DFT results

| Crystal | Space group | Case | Functional | Remark | Result | observed |
|---|---|---|---|---|---|---|
| Ca2TiSnO6 | I4/m | - | LDA | - | calculated band gap E_g 3.3 eV | - |
| CsAg₂In₂As₃ | P4̄m2, #115 | +0.75% biaxial strain parallel to (001) | PBEsol | without LO-TO splitting | ω_max(Γ) 186 1/cm | - |
| ZrVS₄ | P3̄m1, #164 | +1% biaxial strain parallel to (0001), zero out-of-plane strain | PBE+D3(BJ) | - | maximum local spin moment 1.033 μB; E(ε) − E(0) 1.986 meV/atom; average in-plane stress (tensile positive) 1.588 GPa | - |
| Sn₃Mo₃C₄Ge₂ | P3m1, #156 | - | rev-vdW-DF2 | - | enthalpy of formation 0.6 eV/atom | - |
| Zr₃Co₃Ge₂Si | P6̄, #174 | fixed Ti₃Co₃Ge₂Si cell | PBEsol | - | avg. NN distance r_NN 2.414 angstrom; average distance from the Zr site to its 15 nearest neighbors 2.833 angstrom | - |
| W₄Se₅Te₃ | Cm, #8 | +5.4% [100]/[010] shear strain | PBE+D3(BJ) | doubtful | hole effective mass (harmonic mean over directions) 1.102 m₀ | - |
| Bi₃SbSeTe₅ | Cm, #8 | +2% biaxial strain parallel to (100), zero out-of-plane strain | PET-OMat-S+D3(BJ) (machine-learned potential) | - | E(ε) − E(0) 6.611 meV/atom; average in-plane stress (tensile positive) 1.573 GPa | - |
| GeSb₂SeTe₃ | - | ultrathin sheet | LDA | doubtful | IP 4.7 eV | - |
| rock-salt AgCl | Fm-3m | +1.5% uniaxial strain along [110], other dimensions held | PBEsol | - | conduction-band effective mass 0.25 m₀ | unstrained AgCl (Fm-3m): electron mass = 0.431 m_e (polaron mass, cyclotron resonance) |
| BiSbSeTe₂ | Cm, #8 | +4.5% biaxial strain parallel to (001) | r2SCAN+D3(BJ) | - | unit-cell edge length a 21.43 angstrom; unit-cell parameter b 4.446 angstrom; c 7.193 angstrom; mass per unit volume 6.562 g/cm³; avg. NN distance r_NN 2.973 angstrom; shortest Te nearest-neighbour distance 2.953 angstrom | - |
| Bi₂FeAlO₆ | P4/mmm, #123 | under 6 GPa | optB88-vdW | doubtful | maximum local spin moment 1.368 μB | - |
| NiAsSe | P213 | at 8 GPa | rSCAN | - | cell volume per atom 16 Å3/atom | NiAsSe (P213) at ambient pressure: volume = 16.66 Å³/atom (diffraction) |
| cassiterite (stannic oxide) | - | - | PBE+D3(BJ) | without LO-TO splitting | ω_max(Γ) 712 1/cm | highest zone-centre phonon = 779.2 cm⁻¹ (rutile, powder, Raman) |
| Mn2InSb | P-6m2 | - | SevenNet-l3i5 (machine-learned potential) | - | cell volume per atom 19 Å3/atom | - |
| Li2MgSi2O6 | R-3 | at 9 GPa | PBE | - | mass per unit volume 3.414 g/cm³; avg. NN distance r_NN 1.829 angstrom; shortest Li nearest-neighbour distance 2.006 angstrom; longest Li–neighbour distance in the first coordination sphere 2.006 angstrom; (V − V_0)/V_0 -20.01 % | - |
| tetragonal zirconium oxide | - | +3% biaxial strain parallel to (001) | HSE06 | - | calculated band gap E_g 5.1 eV | unstrained ZrO2 (tetragonal, P42/nmc): band gap = 5.8 eV |